DFT results

Co-Nb compound CoNb6 in I4/mmm, No. 139 by r2SCAN -> mean atomic volume 16.8 Å3/atom
Mg-Lu-Rh-Cu compound MgLu3Rh3Cu2 in Amm2, No. 38, -0.8% biaxial strain in the (001) plane by r2SCAN -> mean atomic volume 17.8 Å3/atom
strontium tin oxide (Sr2Sn3O8) in C2/m, No. 12 by MACE-MPA-0 (machine-learned potential) -> mean atomic volume 15.4 Å3/atom
radium palladium chloride (RaPdCl6) in R-3m, No. 166 by r²SCAN+rVV10 -> mean atomic volume 25.6 Å3/atom
FePO in P21/c, No. 14 by HSE06 -> mean atomic volume 10.9 Å3/atom
lutetium iron carbide (LuFeC2) in P4/nmm, No. 129 by r2SCAN (remark: doubtful) -> mean atomic volume 11.1 Å3/atom
Ta-Mo-Ni-Al compound TaMoNiAl in F-43m, No. 216, +1.5% uniaxial strain along [001] by SevenNet-0 (machine-learned potential) -> mean atomic volume 14.9 Å3/atom
yttrium cobalt silicide (YCo2Si2) in I4/mmm, No. 139, at 10 GPa by OFR2 -> mean atomic volume 13.5 Å3/atom
Ta-Nb-Zn-Tl compound TaNbZn4Tl2 in P4/mmm, No. 123, +1% biaxial strain in the (110) plane by PBEsol -> mean atomic volume 17.0 Å3/atom
molybdenum manganese arsenide (MoMnAs) in P-43m, No. 215, +0.75% uniaxial strain along [110] by r2SCAN -> mean atomic volume 15.4 Å3/atom
strontium copper oxide (Sr2Cu3O5) in Immm, No. 71, -0.75% biaxial strain in the (001) plane by PET-MAD-S 1.6 (machine-learned potential) -> mean atomic volume 12.2 Å3/atom
lead cadmium selenide (PbCd4Se5) in Imm2, No. 44 by PBEsol -> mean atomic volume 30.1 Å3/atom
R-Nb2O5 in C2/m, No. 12, +1.2% uniaxial strain along [001] by r2SCAN -> mean atomic volume 14.1 Å3/atom [expt.: unstrained Nb2O5 (C2/m): volume 14.64 Å³/atom (diffraction)]
potassium tantalum chloride (K2TaCl6) in Fm-3m, No. 225, -1% biaxial strain in the (110) plane by SevenNet-l3i5 (machine-learned potential) -> mean atomic volume 29.2 Å3/atom [expt.: unstrained K2TaCl6 (Fm-3m): volume 27.72 Å³/atom (293 K, diffraction)]
Ga2TeSe in P63mc, No. 186 by SCAN+rVV10 -> mean atomic volume 27.4 Å3/atom
lanthanum zinc nitride (La3ZnN) in P4/mmm, No. 123 by WC -> mean atomic volume 23.6 Å3/atom